Calculated properties

Crystal & Space group & System & Method & Volume [Å3/atom] & measured \\
\hline
Ag₂GeSiS₄ & Fmm2 & - & HSE06 & 21.7 & - \\
BaPdF₆ & Fm3̄m & - & WC & 22.0 & - \\
Cs2Li2SSe & P4mm & - & PBEsol & 26.3 & - \\
BaTiP₂O₈ & P3̄m1 & - & MACE-MPA-0 (machine-learned potential) & 14.7 & - \\
Sr₂GeO₄ & P2₁/m & - & rigid-ion Morse (force field) & 16.8 & - \\
D022 NbPd3 & I4/mmm & -1.5% biaxial strain in the (110) plane & PBEsol & 14.7 & unstrained NbPd3 (I4/mmm): volume 15.01 Å³/atom (diffraction) \\
Ag₂InGaO₄ & Pnnm & - & PBEsol & 13.2 & - \\
Mg₂LaHgP₃ & P6₃/mmc & - & PBEsol & 23.5 & - \\
NiAuBi3 & P21/m & - & PBEsol & 24.0 & - \\
Ag₂CuSiS₄ & I4̄ & - & HSE06 & 20.4 & - \\
Y₂ScRh₃Ni₃In₃ & Imm2 & biaxial ε_∥ = -0.5%, (010) plane & r2SCAN+rVV10 & 16.7 & - \\
Ga5Sb3Se3 & Pmm2 & - & PBEsol & 27.7 & - \\
TiTa₂Nb₃N₆ & P3m1 & - & PET-OMat-S (machine-learned potential) & 10.9 & - \\
Pb₅SSe₂Te₂ & R3m & - & PET-MAD-S 1.6 (machine-learned potential) & 31.1 & - \\
CaMg₂N₂ & P3̄m1 & -2.25% strain applied along the [0001] axis & BLYP & 13.4 & - \\
ZrPtS₃Te & P3m1 & - & rVV10 & 23.3 & - \\
ZnIn₂GeN₄ & I4̄2m & - & MACE-MPA-0+D3(BJ) (machine-learned potential) & 13.4 & - \\
NbCu₂ & I4/mmm & - & BEEF-vdW & 14.3 & - \\
MgZrSb & P4/nmm & - & MS-B86bl & 23.4 & - \\
BiInO₃ & Pna2₁ & biaxial ε_∥ = +0.5%, (010) plane & r2SCAN & 14.2 & unstrained BiInO3 (Pna21): volume 13.99 Å³/atom (diffraction) \\
Rb₃LuBrCl₅ & P1 & - & HSE06 & 36.3 & - \\
ZrMoS₄ & Pmmn & - & r2SCAN+D3(BJ) & 19.9 & - \\
ordered CdS₀.₄Se₀.₆ & R3m & - & r2SCAN+SOC & 27.4 & - \\
In5N2As2Sb & R3m & - & LDA & 23.3 & - \\
CuGePTe & R3m & - & PET-OMAD-S (machine-learned potential) & 22.8 & - \\
CaCu₂SiAs & I4mm & - & LDA & 15.9 & - \\
BaSrSi & F4̄3m & - & vdW-DF2 & 42.0 & - \\
Ni5Al3 & Cmmm & - & r2SCAN & 11.3 & - \\
Ga₃AlAs₂P₂ & Cmm2 & - & r2SCAN & 21.5 & - \\
hcp Ru & P63/mmc & - & LDA & 13.1 & volume 13.55 Å³/atom (diffraction) \\
TlAlPAs & R3m & - & MACE-MPA-0+D3(BJ) (machine-learned potential) & 24.6 & - \\
PbCl₂ & P2₁/m & biaxial ε_∥ = +1.5%, (100) plane & SevenNet-l3i5 (machine-learned potential) & 31.3 & unstrained PbCl2 (Pnma): volume 25.91 Å³/atom (diffraction) \\